DFT results

When the (010) surface of CoNiSi2 (Pmc21) (11.5 Å film) is calculated with SevenNet-0 (machine-learned potential), the surface formation energy is 2.73 J m⁻².

When a neutral Ca monovacancy (6-fold site) in Ca4PSbO (I4mm) (35-atom supercell, elemental reference states) is calculated with LAK (remark: doubtful: it includes the strain energy of another functional's geometry), the energy of formation is 4.10 eV.

We ran PBE on the (10-10) surface of IrCo (P63/mmc) (9.2 Å film) (remark: not the ground state) and found that its DOS within ~0.2 eV of EF is 1.500 states/eV per atom, its spin polarization near the Fermi level is -22.30 % and its largest on-site spin moment is 1.761 μ_B.

When the (010) VWSi4 surface (Cmmm) (film 11.7 angstroms in thickness) is calculated with PBEsol, the theoretical E_gap is 0.00 eV.

When the (10-10) ZrN surface (P63/mmc) (film 5.5 angstroms in thickness) is calculated with PET-OMat-S (machine-learned potential), the surface formation energy is 1.52 J m⁻².

When the (11-20) GaAlPAs surface (P3m1) (film 9.8 angstroms in thickness) is calculated with r2SCAN, the surface formation energy is 0.77 J m⁻².

We ran PBE on Mg3P2 (Pn-3m) and found that its average electron effective mass is 0.31 m0.

We ran MEAM (force field) on the (100) PtNi6 surface (C2/m) (film 14.9 angstroms in thickness) and found that its surface formation energy is 1.75 J m⁻².

We ran LDA on La replacing Ba in KBa4Sb3O (Fmmm) (1 out of 16) (remark: doubtful: the moment doesn't fit the electron count, so bands are partly filled on this k-mesh) and found that its net spin magnetisation per cell is 0.876 μ_B and its largest on-site spin moment is 0.040 μ_B.

We ran PBE+D3(BJ) on Sn2Te3Se (Cm) and found that its mean interatomic distance between tellurium and its 3 nearest neighbouring atoms is 3.011 angstrom.

We ran rev-vdW-DF2 on neutral H in an interstitial position in Mo2STe3 (P3m1) (24-atom supercell, elemental reference states) and found that its energy of formation is 0.44 eV.

When the (11-20) 2H-AlP surface (film 9.7 angstroms in thickness) is calculated with PBEsol, the valence band maximum below the vacuum level is 5.81 eV.

In the lab, bulk HfN (Fm-3m) shows a band gap of 0 eV (a metal, no gap). When the (001) rock-salt HfN surface (Fm-3m) (film 11.4 angstroms in thickness) is calculated with LDA, the theoretical E_gap is 0.00 eV.

When Se replacing P (site 2 of 3) in In2PAs (P3m1) (1 out of 9) is calculated with PBEsol, the theoretical highest occupied to lowest unoccupied eigenvalue gap is 0.000 eV.

We ran PBE+D3(BJ) on a 2D sheet of ZrSn3Se8 (P-3m1) (2-layer slab) and found that its average nearest-neighbour interatomic distance is 2.696 angstrom, its thickness between the outermost atoms is 9.262 angstrom and its avg. interlayer spacing is 6.048 angstrom.

When the (10-10) surface of FeCo2Si6 (P-3m1) (6.5 Å film) is calculated with PBEsol (remark: doubtful), the work function φ is 4.78 eV.

When the (010) AlTaO4 surface (C2/c) (film 15.0 angstroms in thickness) is calculated with PBEsol, the average nearest-neighbour interatomic distance is 1.850 angstrom, the film thickness (nucleus to nucleus) is 14.32 angstrom and the shortest interatomic distance is 1.762 angstrom.

In experiments on TlPbI3 (Cmcm), the band gap is 2.23 eV (powder, 295 K, diffuse reflectance). We ran r2SCAN on TlPbI3 (Cmcm) and found that its theoretical maximum bandgap in the neighbourhood of the Fermi energy is 2.525 eV and its theoretical highest occupied to lowest unoccupied eigenvalue gap is 2.525 eV.

We ran LDA+SOC on a 2D sheet of ReSSe (R3m) (5-layer slab) and found that its work function φ is 4.53 eV.

Experiment gives bulk ZnTe (F-43m) a band gap of 2.26 eV (298 K). When the (110) zinc-blende ZnTe surface (film 15.0 angstroms in thickness) is calculated with GLLB-SC, the theoretical E_gap is 2.65 eV.

We ran PBE on the (001) Ti2Pd3 surface (Cmcm) (film 4.6 angstroms in thickness) and found that its DOS within ~0.2 eV of EF is 0.933 states/eV per atom.

We ran LDA on a sheet of HfZrS2Se2 (Cm) (2 layers) and found that its theoretical E_gap is 0.48 eV.

When the (010) MgSiSb2 surface (Pna21) (film 13.5 angstroms in thickness) is calculated with PBE, the surface formation energy is 0.38 J m⁻².

When a 2D sheet of InGa7Se8 is calculated with PBE0@PBE, the valence band maximum below the vacuum level is 6.71 eV.

When the (110) surface of 3C-SiC (F-43m) (12.3 Å film, hydrogen-capped) is calculated with PET-MAD-S 1.6+D3(BJ) (machine-learned potential), the surface energy γ relative to the bulk crystal and gas-phase H2 is 0.283 J m⁻².

We ran PBEsol on HfPtSi2 (Pmc21) and found that its formation energy from the elements is -0.63 eV atom⁻¹.

We ran PBE+D3(BJ) on a 2D sheet of BiSbSe2Te (R3m) (2-layer slab) (remark: doubtful) and found that its valence band maximum below the vacuum level is 5.53 eV.

When the (11-20) RbBa2PCl2 surface (P-6m2) (film 6.7 angstroms in thickness) is calculated with PBEsol, the average nearest-neighbour interatomic distance is 3.059 angstrom, the film thickness (nucleus to nucleus) is 4.402 angstrom and the shortest interatomic distance is 2.958 angstrom.

Experiment gives Hf3N4 (cubic (c-Hf3N4), I-43d) a band gap of 1.8 eV. When Hf3N4 (Fd-3m) is calculated with r2SCAN, the theoretical maximum bandgap in the neighbourhood of the Fermi energy is 1.287 eV and the theoretical highest occupied to lowest unoccupied eigenvalue gap is 1.287 eV.

We ran r2SCAN on the (11-20) SrAlGe surface (P-6m2) (film 4.3 angstroms in thickness) (remark: doubtful: it includes the strain energy of another functional's geometry) and found that its surface formation energy is 0.89 J m⁻².

When WSnTe2Se2 (P-1) is calculated with PET-OMAD-S (machine-learned potential) (remark: doubtful: the cell and its end members may not have kept one structure), the mixing enthalpy with respect to Imma WSnTe4 and Imma WSnSe4 is 5.94 meV/atom.

We ran PBE on the (100) Au3In surface (Pmmn) (film 9.4 angstroms in thickness) and found that its DOS within ~0.2 eV of EF is 0.402 states/eV per atom.